First-principles data

At the DFT-HSE06 level, Al1 C1 La1 O1 in P4/nmm, No. 129 shows a computed band gap of 1.9 eV. According to DFT-HSE06, SrTa2O6 (strontium metatantalate) in P4/mmm, No. 123 has a computed band gap of 3.6 eV. Experimentally, SrTa2O6 (Pnma) has a band gap of 4.4 eV (powder, diffuse-reflection absorption spectroscopy). At the DFT-r2SCAN level, Pd2 Sc1 Sn1 in P63/mmc, No. 194 (no spin) shows a computed band gap of 0.0 eV. Experimentally, Pd2 Sc1 Sn1 (BiF3 type, Fm-3m) has a band gap of 0 eV (a metal, no gap). According to DFT-HSE06, As3 La1 Mg3 in R3m, No. 160 has a computed band gap of 1.1 eV. At the DFT-HSE06 level, Ta2ICl in P-6 shows a computed band gap of 0.0 eV. At the DFT-HSE06 level, Cs2Se3 in Cmc21 shows a computed band gap of 1.6 eV. At the r²SCAN0 level, Br6 Cs3 La1 in R3, No. 146 shows a computed band gap of 6.7 eV. At the DFT-r2SCAN level, N1 Ta1 Ti1 in P31m, No. 157 shows a computed band gap of 0.0 eV. According to DFT-PBE, Au1 Cd1 I3 in I4122, No. 98 has a computed band gap of 3.1 eV. According to DFT-r2SCAN, NaCdP in Pnma has a computed band gap of 0.7 eV. According to DFT-HSE06, Li3BiO3 in R-3 has a computed band gap of 4.3 eV. At the DFT-HSE06 level, Cl1 Ga1 Te1 in Pnnm, No. 58 shows a computed band gap of 3.0 eV. According to DFT-HSE06, NaScS2 in R-3m has a computed band gap of 2.7 eV. At the DFT-HSE06 level, Cs3Au3P2 in Cmcm shows a computed band gap of 1.8 eV. According to DFT-PBE, EuTiO3 in I4/mcm has a computed band gap of 0.0 eV. At the DFT-r2SCAN level, N1 Re2 in P63/mmc, No. 194 shows a computed band gap of 0.0 eV. At the DFT-HSE06 level, AgAlTe2 in P41212 shows a computed band gap of 2.0 eV. When AgAlTe2 (chalcopyrite, I-42d) is measured, the band gap is 2.27 eV (direct). According to DFT-r2SCAN, Gd1 N5 Y1 Zr3 in Cm, No. 8 has a computed band gap of 0.0 eV. At the DFT-HSE06 level, Ge1 O8 Zr3 in I-42m, No. 121 shows a computed band gap of 5.7 eV. At the DFT-PBE level, As3 Np1 Rh4 in P4/mmm, No. 123 shows a computed band gap of 0.0 eV. According to DFT-r2SCAN, GdZnAl in P63mc has a computed band gap of 0.0 eV. At the r²SCAN+rVV10 level, Al2 F7 Tl1 in Cmcm, No. 63 shows a computed band gap of 4.6 eV. At the DFT-HSE06 level, Ag2 K1 S4 Ta1 in I-42m, No. 121 shows a computed band gap of 1.8 eV. According to r²SCANh, CaZnOS (calcium zinc oxysulfide) in R3m, No. 160 has a computed band gap of 3.6 eV. Measurements on CaZnOS (P63mc) find a band gap of 3.7 eV (experimental value quoted from Sambrook et al. 2007).